Calculated properties

| compound | symmetry | system | theory | remark | result | measured |
|---|---|---|---|---|---|---|
| V4TiSi3 | I4/mcm | -1.2% biaxial strain in the (001) plane | r2SCAN | - | volume per atom 13.0 Å3/atom | - |
| HfN | P6_3mc | - | PBEsol | - | volume per atom 14.4 Å3/atom | HfN (Fm-3m): volume 11.53 Å³/atom (diffraction) |
| Sn2Pb2S2TeSe | Pmm2 | - | PBE | - | longest Se–neighbour distance in the first coordination sphere 3.097 Å | - |
| Cu2CaP2 | I4/mmm | - | MACE-MPA-0 (machine-learned potential) | - | volume per atom 15.9 Å3/atom | - |
| Al3GaAs4 | Amm2 | +2.4% biaxial strain in the (100) plane | PBEsol | - | calculated VBM–CBM gap 0.75 eV | unstrained Ga0.25Al0.75As (alloy, F-43m): band gap 2.0 eV (300 K, indirect, Schottky barrier photoresponse) |
| InScNP | P3m1 | - | PET-OMat-S (machine-learned potential) | - | softest optical mode frequency at q = 0 (negative if unstable) 90.59 cm-1 | - |
| 1T-SnSe2 | P-3m1 | at 6 GPa | PET-OMat-S+D3(BJ) (machine-learned potential) | without LO-TO splitting | maximum zone-center phonon frequency (no LO-TO splitting) 241 cm-1 | - |
| Li3PS4 | I-42m | at 5 GPa | PBEsol | - | D_calc 2.188 g/cc; mean NN distance 2.142 Å; shortest P–X distance (X in the first shell) 2.035 Å; longest P–neighbour distance in the first coordination sphere 2.035 Å; volume change -10.82 % | - |
| InGaSb2 | P3m1 | - | PBE | - | E_form -0.11 eV atom⁻¹ | - |
| CuAuSb | P4/nmm | - | PET-OMat-S (machine-learned potential) | - | incompressibility 90 GPa | - |
| AuPd | R-3m | +0.75% biaxial strain in the (0001) plane | SevenNet-l3i5 (machine-learned potential) | - | volume per atom 16.9 Å3/atom | - |
| InScSiGeO7 | C2 | C2 order with 0% unlike pairs | LAK | doubtful: it includes the strain energy of another functional's geometry | energy per atom referenced to the P1 atomic arrangement -0.092 meV/atom | - |
| CoAgO2 | R-3m | - | TASK | - | calculated VBM–CBM gap 0.49 eV | - |
| β-AlNi | - | +2% uniaxial strain along [111] | PBE | - | volume per atom 12.2 Å3/atom | unstrained AlNi (Pm-3m): volume 11.96 Å³/atom (diffraction) |
| BiLiO2 | P6_3/mmc | - | SevenNet-l3i5 (machine-learned potential) | - | single-crystal elastic constant C44 3.24 GPa | - |
| Ti8Si5Ge3 | C2/m | - | optB88-vdW | - | E_form -0.41 eV atom⁻¹ | - |
| Zn3STe2 | P3m1 | - | Stillinger-Weber (force field) | - | arithmetic mean of the Voigt and Reuss shear moduli 31.97 GPa; VRH Young's modulus 84.98 GPa; single-crystal elastic constant C11 147.7 GPa; single-crystal elastic constant C12 72.44 GPa; single-crystal elastic constant C13 51.74 GPa; single-crystal elastic constant C33 112.0 GPa | - |
| Ni7Co2Fe2Ti | P-4m2 | on the lattice of MnFe2Co2Ni7 | PBEsol | - | density of electronic states g(E) within roughly 0.4 eV on either side of the Fermi level 0.811 states/eV per atom; spin polarization near the Fermi level -36.15 %; largest local spin magnetic moment μ_spin 2.755 Bohr magnetons | - |
| GaInO3 | R3c | -0.8% biaxial strain in the (11-20) plane | LDA | - | volume per atom 10.8 Å3/atom | unstrained GaInO3 (P63/mmc): volume 11.42 Å³/atom (diffraction) |
| AlFe6PN2 | I-42m | - | PBEsol | - | E_form -0.40 eV atom⁻¹ | - |
| InLiCs2Br6 | P4/mmm | P4/mmm order with 33% unlike pairs | PBE | - | volume per atom 35.8 Å3/atom | - |
| Hf2WSiO8 | P3m1 | at 8 GPa | PBEsol | - | density of electronic states g(E) within roughly 0.4 eV on either side of the Fermi level 0.348 states/eV per atom | - |
| BiTaO4 | Cmmm | - | PBEsol | - | volume per atom 14.1 Å3/atom | BiTaO4 (Pnna): volume 13.72 Å³/atom (diffraction) |
| Sn2SSe | R-3m | - | r2SCAN+rVV10 | - | volume per atom 25.4 Å3/atom | - |
| GaFeBi2O6 | R3 | - | PBE | - | electron effective mass 4.63 m_0 | - |
| AlGaBN3 | P3m1 | - | PBEsol | - | hole effective mass mh* harmonically averaged over directions 0.565 m_0 | - |
| SbNbP2Cl2 | P-6m2 | at 0.5 GPa | PBE+D3(BJ) | - | volume per atom 23.3 Å3/atom | - |
| Ti2SiGe | Pmmm | -1.5% biaxial strain in the (001) plane, other dimensions held | LDA | - | density of electronic states g(E) within roughly 0.2 eV on either side of the Fermi level 0.570 states/eV per atom; strain energy 8.091 meV/atom; mean in-plane stress (negative in compression) -6.113 GPa | - |
| MnBr2 | - | 2D sheet | PET-OMat-S (machine-learned potential) | without LO-TO splitting | maximum zone-center phonon frequency (no LO-TO splitting) 216 cm-1 | - |
| Nb3YC3 | P-6m2 | - | PBE | - | density of electronic states g(E) within roughly 0.2 eV on either side of the Fermi level 0.747 states/eV per atom | - |
| Hf2CoNi3Si4 | C222 | -2.25% biaxial strain in the (100) plane | PBE | - | total magnetic moment per atom 0.07 Bohr magnetons per atom | - |
| orthorhombic perovskite HfSrO3 | Pnma | - | PET-OMat-S (machine-learned potential) | - | total energy with respect to the I4/mcm structure -5.73 meV/atom | - |